DFT results

formula  space group  case  lab value  functional  result
Al2Lu2Rh  Immm, orthorhombic  -  -  PBE  ΔH_f -0.62 eV per atom
Be2CrHO4  P-3m1, trigonal  -  -  r2SCAN+rVV10  energy change from FM to the most stable non-FM ordering -136.9 meV per magnetic atom
Li3NbO4  P2/c, monoclinic  -  -  r2SCAN  net magnetic moment μ 0.00 μ_B/atom
PoSe4Tl2  C2/m, monoclinic  -  -  r2SCAN+rVV10  ΔH_f -0.25 eV per atom
Li2CuVO4  Pmn21  -  -  r2SCAN  ΔH_f -2.15 eV per atom
Sb4Se2Te  R-3m, rhombohedral  -  -  r2SCAN+D4  theoretical density 6.16 g cm⁻³; decomposition energy (negative if stable) 38 meV per atom; electronic density of states at the Fermi level N(E_F) 0.02 per eV per atom
C4Si3Zr  P3m1, trigonal  -  -  PBE  atomic volume 11.9 Å³/atom
Ru2Th  Fd-3m, cubic  (100)-oriented surface  -  r2SCAN  work function Φ 3.55 eV
AuCoTe4  P2/m, monoclinic  -  -  r2SCAN  theoretical density 8.07 g cm⁻³; decomposition energy (negative if stable) -2 meV per atom; cohesive energy 3.00 eV per atom; electronic density of states at the Fermi level N(E_F) 0.20 per eV per atom
La2O2S  Pnnm, orthorhombic  -  La2O2S (P-3m1): formation enthalpy = -3.573 eV/atom (powder, average of compiled experimental values)  r2SCAN  ΔH_f -3.38 eV per atom
F6Fe2Na  P1, triclinic  -  -  r2SCAN+U  ΔH_f -2.67 eV per atom
La5Cr3Tc3O18  P1  -  -  r2SCAN+U  ΔH_f -2.86 eV per atom
AuGdSi  P-6m2, hexagonal  -  -  r2SCAN  theoretical density 9.96 g cm⁻³; decomposition energy (negative if stable) 12 meV per atom; cohesive energy 4.91 eV per atom; electronic density of states at the Fermi level N(E_F) 0.44 per eV per atom
CuVS2  P63mc  -  -  r2SCAN  max. atomic moment 1.17 μB; net magnetization 0.00 T; energy change from FM to the most stable non-FM ordering -71 meV per magnetic atom
CuRhF6  R-3  transition: Curie  -  PBE linear response, Monte Carlo  Curie temperature from linear response 276 K
Rb2Te2  P2/m, monoclinic  -  -  r2SCAN+rVV10  theoretical density 4.57 g cm⁻³; decomposition energy (negative if stable) 12 meV per atom; cohesive energy 2.69 eV per atom